Simulation summary

chalcopyrite CuAlSe2 (I-42d) was studied in DFT-PBE (remark: doubtful), where its average high-frequency dielectric constant equals 8.190 and its isotropically averaged refractive index n(λ → ∞) equals 2.862. Measurements on it find an electronic permittivity of 6.3 (298 K, from refractive index squared) and a refractive index of 2.6 (chalcopyrite). A Zn dopant on an Au site in AuAg (R-3m) (25% Zn substitution) was studied in optB86b-vdW, where its mean density of states in a window of roughly ±0.4 eV centred on E_F equals 0.289 states/eV per atom. Within DFT (LDA), the (11-20) face of ZrNbN2 (P-6m2) (d_slab = 9.2 Å) is found to have a mean density of states in a window of roughly ±0.2 eV centred on E_F of 0.579 states/eV per atom. Within DFT-PBEsol, the (100) surface of RuVO4 (Cmmm) (9.8 Å film) is found to have a mean density of states in a window of roughly ±0.2 eV centred on E_F of 0.543 states/eV per atom. Within DFT-PBEsol, the neutral Sn vacancy (site 1 of 3) in SiSn (P3m1) (cell size N_atoms = 24) is found to have a mean outward displacement of first-shell atoms from the defect site of -0.784 Å and a displacement d_max of the most displaced host atom of 2.559 Å. A sheet of Ge2Sb4SeTe7 (Cm) (1 layer) was studied in HSE06@PBE, where its computed minimum direct band gap equals 0.791 eV. SnGe3 (P3m1) was studied in PET-OMAD-S (machine-learned potential), where its atomic volume equals 25.7 A^3/atom. Within B3LYP, a Pd dopant on a Ru site in marcasite-type ruthenium diantimonide ((001)-oriented, in-plane biaxial strain of -2.4%, 1 of 8 sites doped) is found to have a computed width of the largest electronic gap close to E_F of 0.834 eV and a computed highest occupied to lowest unoccupied eigenvalue gap of 0.834 eV. Experiment gives undoped RuSb2 (marcasite, Pnnm) a band gap of 0.29 eV (single crystal, electrical resistivity).